First-principles data

crystal & space group & case & theory & remark & maximum zone-center phonon frequency (no LO-TO splitting) [cm⁻¹] & experiment \\
\hline
CsCl-type cobalt monosilicide & - & - & DFT-r2SCAN & without LO-TO splitting & 294 & CoSi (P213): highest zone-centre phonon 420 cm⁻¹ (single crystal, infrared reflectivity) \\
hexagonal ordered In0.5Ga0.5S0.5Se0.5 & P-6m2 & at 2 GPa & PBE+D3(BJ) & without LO-TO splitting & 339 & - \\
rhombohedral SbI3 & R-3 & +2% biaxial strain in the (0001) plane & PBE+D3(BJ) & without LO-TO splitting & 160 & unstrained SbI3 (R-3): highest zone-centre phonon 177 cm⁻¹ (powder, Au mode, dispersed in Nujol, infrared absorption) \\
trigonal TiSiC2 & P3m1 & -0.75% biaxial strain in the (0001) plane & DFT-PBEsol & without LO-TO splitting & 727 & - \\
MoP & P-6m2 & +2.4% biaxial strain in the (0001) plane, other dimensions held & PET-OMat-S (machine-learned potential) & without LO-TO splitting & 380 & unstrained MoP (P-6m2): highest zone-centre phonon 409 cm⁻¹ (single crystal, Raman at room temperature) \\
SrMgGe & F-43m & - & DFT (LDA) & without LO-TO splitting & 203 & - \\
rock-salt SrO & Fm-3m & at 10 GPa & SevenNet-0+D3(BJ) (machine-learned potential) & without LO-TO splitting & 262 & SrO (Fm-3m) at ambient pressure: highest zone-centre phonon 224 cm⁻¹ \\
Mg2SSe & P4/mmm & -1.5% uniaxial strain along [110] & DFT-PBEsol & without LO-TO splitting & 274 & - \\
zinc-blende Si0.5Ge0.5 & - & - & AM05 & without LO-TO splitting & 412 & Si0.5Ge0.5 (diamond-type random alloy, Fd-3m): highest zone-centre phonon 490 cm⁻¹ (film, 300 K, Raman scattering) \\
zinc-blende InP & F-43m & -2% biaxial strain in the (001) plane & DFT-PBE & without LO-TO splitting & 293 & unstrained InP (zinc blende, F-43m): highest zone-centre phonon 305 cm⁻¹ (single crystal, 300 K, Raman scattering) \\
trigonal ordered In0.75Al0.25Bi & P3m1 & - & DFT-PBEsol & without LO-TO splitting & 264 & - \\
rhombohedral ordered In0.5Ga0.5P0.5As0.5 & R3m & -1.5% biaxial strain in the (0001) plane & DFT (LDA) & without LO-TO splitting & 327 & - \\
cubic C (carbon) & Fd-3m & - & DFT-PBEsol & without LO-TO splitting & 1309 & highest zone-centre phonon 1332 cm⁻¹ (diamond, single crystal, T2g, Raman) \\
Si3Ge5 & P-43m & - & DFT-PBEsol & without LO-TO splitting & 405 & - \\
Cu4In3Sn & Pmm2 & - & MACE-MPA-0 (machine-learned potential) & without LO-TO splitting & 175 & - \\
Si & Ia-3 & +2% biaxial strain in the (001) plane & RPBE & without LO-TO splitting & 423 & unstrained Si (Fd-3m): highest zone-centre phonon 520 cm⁻¹ (Raman scattering) \\
monoclinic Al2TaVO8 & P2 & - & PET-OMAD-S (machine-learned potential) & without LO-TO splitting & 839 & - \\
InGaN2 & P-4m2 & - & PET-OMat-S (machine-learned potential) & without LO-TO splitting & 589 & - \\
Ga2TeSe & - & sheet, +3% biaxial strain in its plane & DFT-PBEsol & without LO-TO splitting & 285 & - \\
α-diboron trioxide & - & - & DFT-PBEsol & without LO-TO splitting & 1452 & - \\
SiS2 & P21/c & +1.5% biaxial strain in the (100) plane & r²SCAN+rVV10 & without LO-TO splitting & 600 & unstrained SiS2 (bulk chain structure of edge-sharing tetrahedra, Ibam): highest zone-centre phonon 630 cm⁻¹ (Raman) \\
Cu6MgO4 & P63mc & - & rigid-ion Morse (force field) & doubtful: it relaxed to a cell whose proportions differ from the given one's by over 8%; without LO-TO splitting & 844 & - \\
TaHf2NbC4 & Pmmm & - & PET-OMat-S (machine-learned potential) & without LO-TO splitting & 685 & - \\
ZrSiS & P4/nmm & +1% biaxial strain in the (001) plane & DFT-r2SCAN & without LO-TO splitting & 341 & unstrained ZrSiS (tetragonal PbFCl-type, P4/nmm): highest zone-centre phonon 347 cm⁻¹ (single crystal, 300 K, Raman spectroscopy) \\
tetragonal hafnium(IV) oxide & - & -3% biaxial strain in the (001) plane & DFT-PBE & doubtful; without LO-TO splitting & 722 & unstrained HfO2 (monoclinic, P21/c): highest zone-centre phonon 774 cm⁻¹ (highest Raman-active mode, Raman spectroscopy) \\
ZnTeO4 & F-43m & - & DFT-PBE & without LO-TO splitting & 800 & - \\
hexagonal ordered Ta0.25Nb0.75N & P-6m2 & - & PET-OMAD-S (machine-learned potential) & without LO-TO splitting & 576 & - \\
GeSi7 & Pmm2 & at 1 GPa & Tersoff (force field) & without LO-TO splitting & 539 & - \\
D022 vanadium trialuminide & - & - & PET-MAD-S 1.6 (machine-learned potential) & without LO-TO splitting & 402 & - \\
trigonal GeSi5C6 & P3m1 & -3% biaxial strain in the (0001) plane & SevenNet-l3i5 (machine-learned potential) & without LO-TO splitting & 897 & - \\
tetragonal InBP2 & P-4m2 & +3% biaxial strain in the (001) plane, other dimensions held & DFT-PBE & without LO-TO splitting & 601 & - \\
monoclinic Al2TaSbO8 & Cm & - & PET-OMat-S (machine-learned potential) & without LO-TO splitting & 932 & - \\